{"compound": "Hf4AuGeC2", "space_group": "P-6m2", "method": "PET-OMat-S (machine-learned potential)", "volume per atom [Å3/atom]": 16.3}
{"compound": "TaCo2", "space_group": "C2/m", "method": "EAM (force field)", "volume per atom [Å3/atom]": 12.8, "measured": "TaCo2 (Fd-3m): volume 12.59 Å³/atom (diffraction)"}
{"compound": "V5Si", "space_group": "Cmmm", "system": "at 5 GPa", "method": "N12", "volume per atom [Å3/atom]": 12.5}
{"compound": "CaLaZn", "space_group": "I4mm", "method": "rMS-RPBEl", "volume per atom [Å3/atom]": 31.4}
{"compound": "MoCo3Si4", "space_group": "R3", "method": "HISS", "volume per atom [Å3/atom]": 11.5}
{"compound": "C12H14N4O2", "space_group": "P21/c", "system": "at 6 GPa", "method": "PET-OMat-S+D3(BJ) (machine-learned potential)", "volume per atom [Å3/atom]": 7.2, "measured": "C12H14N4O2 (P21/c) at ambient pressure: volume 9.33 Å³/atom (288 K, diffraction)"}
{"compound": "CoAgInSb", "space_group": "P2/m", "method": "r²SCAN", "volume per atom [Å3/atom]": 19.7}
{"compound": "BaBiO3", "space_group": "Pm-3m", "system": "at 2 GPa", "method": "PBEsol", "volume per atom [Å3/atom]": 16.3, "measured": "BaBiO3 (C2/m) at ambient pressure: volume 16.35 Å³/atom (diffraction)"}